- NbPb₂ScO₆ (Amm2): MACE-MPA-0 (machine-learned potential) bulk modulus 93 GPa
- SnSb₂S₂Te₂ (R3m): rev-vdW-DF2 calculated widest gap near the Fermi level 0.266 eV, calculated gap between filled and empty levels 0.266 eV
- tin carbide (SnC) (P6₃mc), Snᵢ⁰, 36-atom cell, Sn-rich growth conditions: PET-OMat-S+D3(BJ) (machine-learned potential) formation energy 7.70 eV
- ZnMg₂ (P6̄2m), (101̄0) face, 4.6 Å thick: PET-OMat-S (machine-learned potential) surface energy 0.71 J/m2
- TiZrN₂O (Cc): DFT-PBEsol (remark: doubtful: it includes the strain energy of another functional's geometry) formation energy -2.14 eV/atom
- NiAs-type CuSn: WC density of states within about 0.2 eV of the Fermi level 0.315 states/eV per atom, mean Fermi velocity 11.91 10⁵ m/s
- Si₃CGe₂ (P3m1), Fᵢ⁰, supercell of 24 atoms: revPBE density of states within about 0.4 eV of the Fermi level 0.190 states/eV per atom
- AuRu₁₅ (Fmm2): DFT-PBE density of states within about 0.4 eV of the Fermi level 0.898 states/eV per atom
- wurtzite magnesium selenide (P6₃mc), (101̄0) face, 7.3 Å thick: DFT (LDA) electron affinity 3.77 eV
- ZnSn₃O₄ (Amm2), sheet, 1-layer: PBE+D3(BJ) mean electron effective mass 0.78 m_e
- VPb₂YO₆ (Amm2): DFT-PBEsol hole mass (harmonic mean over directions) 0.714 m_e, shear modulus (Hill average) 21.17 GPa, Young's modulus (Hill average) 57.52 GPa, Poisson's ratio (Hill average) 0.358, longitudinal speed of sound in a polycrystal 3.680 km/s
- VHfO₄ (I4̄m2): DFT-PBEsol lattice constant a 3.843 Å, lattice constant c 9.931 Å, density 6.645 g/cm³, mean distance to the nearest neighbour 1.946 Å, mean distance from Hf to its 6 nearest neighbours 2.054 Å
- C40 vanadium disilicide, (0001) face, 4.2 Å thick: DFT (LDA) density of states within about 0.2 eV of the Fermi level 0.798 states/eV per atom
- ScIn3N4 (Pm-3m), C substituting for N (next to 4 In and 2 Sc), 12.5% C: DFT-PBEsol lattice constant a 4.621 Å, mean distance from the doped site to its 6 nearest neighbours 2.304 Å, change in volume per atom 1.095 %
- monoclinic hafnia: SevenNet-l3i5+D3(BJ) (machine-learned potential) volume 11.5 Å³/atom; vs experiment: volume 11.53 Å³/atom (diffraction)
- MgTe (F-43m), (110) surface, 6.9 Å film: PBEsol+SOC ionization energy 5.57 eV
- ordered Ge₀.₃₇₅Si₀.₆₂₅ (Amm2), Hᵢ⁰, 32-atom cell, Si-rich growth conditions: DFT-r2SCAN formation energy 1.63 eV
- Sb2Te3 (R-3m), neutral Sb vacancy, 35-atom cell: DFT-HSE06 calculated widest gap near the Fermi level 0.277 eV, net spin moment of the cell 1 μB, largest spin moment on one atom 0.070 μB; vs experiment: undoped Sb2Te3 (rhombohedral, R-3m): band gap 0.3 eV
- hafnium silicate (HfSiO₄) (P2₁/c), (001) face, 5.0 Å thick: HSE06@PBE calculated band gap 5.05 eV; vs experiment: bulk HfSiO4 (amorphous): band gap 6.0 eV
- TiMg₂GeO₆ (R3), Si_Ti, site fraction 1/4: DFT-PBEsol substitution energy 1.05 eV
- ordered Zr₀.₅Ti₀.₅AlSb (F222), Vac_Ti⁰, 36-atom cell, μi = μi(pure element): MACE-MPA-0 (machine-learned potential) formation energy 1.73 eV
- PtAuSn4 (R-3m): DFT-PBE lattice constant a 4.703 Å, lattice constant c 23.25 Å
- anti-Ruddlesden-Popper Sr₄Sb₂O (I4/mmm), Bi_Sr (14-fold site), 5% Bi doping: DFT-HSE06 calculated widest gap near the Fermi level 0.933 eV
- Ni2AsBi (P-6m2), (11-20) surface, 7.6 Å film: DFT-PBE (remark: doubtful: it includes the strain energy of another functional's geometry) surface energy 0.70 J/m2
- CoHfSi (F4̄3m), W_Hf, site fraction 1/8: DFT-PBEsol substitution energy 0.05 eV
- AlGaO₃ (R3c), Zn_Ga, site fraction 1/8: DFT-PBEsol lattice constant a 4.896 Å, lattice constant c 13.22 Å, mean distance from the doped site to its 6 nearest neighbours 2.066 Å, change in volume per atom 0.411 %
- Pb₃S₂Se (Immm), (001) face, 19.0 Å thick: DFT-r2SCAN calculated smallest direct gap 0.311 eV
- FeCrO₃ (R32): PW91+U largest spin moment on one atom 4.271 μB
- 1T-platinum ditelluride, (101̄0) face, 14.0 Å thick: AM05 density of states within about 0.2 eV of the Fermi level 0.398 states/eV per atom
- SnMgSiO₅ (Amm2): DFT-PBE (remark: doubtful) hole mass (harmonic mean over directions) 2.751 m_e
- HgZnSeTe (R3m), Ag substituting for Zn, 1 in 7: DFT-HSE06 (remark: doubtful) net spin moment of the cell 3 μB
- ordered AlAs₀.₇₅P₀.₂₅ (P4̄3m): DFT-PBEsol mean electron effective mass 0.30 m_e